When lead ruthenium oxide (PbRuO3) in #221 (under an applied pressure of 7.5 GPa) is calculated with HSE06, the maximum site-projected spin moment is 1.092 μ_B.
We ran HSE06 on FeCr2O4 in Fd-3m and found that its maximum site-projected spin moment is 3.340 μ_B.
We ran PBE on scandium niobium cobalt boride (Sc2NbCo5B2) in #127 and found that its maximum site-projected spin moment is 0.000 μ_B.
When intermetallic Lu8CoIn3 in #186 is calculated with PBE, the maximum site-projected spin moment is 0.000 μ_B.
We ran PBE+U on ilmenite TiFeO3 and found that its maximum site-projected spin moment is 3.740 μ_B. In experiments on TiFeO3 (R-3), the ordered moment is 4 μB (ilmenite, for Fe).
When intermetallic Mn3Sn in #194 (FM ordering) is calculated with revTPSS, the maximum site-projected spin moment is 1.722 μ_B. Experiment gives Mn3Sn (P63/mmc) an ordered moment of 3 μB (for Mn, by neutron diffraction).
We ran PBE+U on cesium indium iron fluoride (CsIn2FeF10) in #51 and found that its maximum site-projected spin moment is 4.430 μ_B.
When titanium vanadium oxide (TiVO4) in #8 ((010)-plane biaxial strain: +2.4%) is calculated with PBEsol+U, the maximum site-projected spin moment is 1.050 μ_B.
When iron titanium germanide (Fe2Ti4Ge5) in #72 is calculated with PBE, the maximum site-projected spin moment is 2.040 μ_B.
When layered Li2MnO3 in #12 (-0.75% axial strain in the [100] direction) is calculated with PBEsol (remark: not the ground state), the maximum site-projected spin moment is 2.409 μ_B, the strain-induced change in total energy is 0.391 meV per atom and the uniaxial tensile stress (negative in compression) is -2.064 GPa. When unstrained Li2MnO3 (C2/m) is measured, the ordered moment is 2.296 μB (single crystal, for Mn, 10 K, single-crystal neutron diffraction).
When CrNbO4 in Cmcm (on the lattice of CrVO4) is calculated with PBEsol, the maximum site-projected spin moment is 2.720 μ_B.
We ran AM05 on lithium strontium titanium hydride (LiSrTiH6) in #216 (-3% axial strain in the [111] direction) and found that its maximum site-projected spin moment is 0.777 μ_B.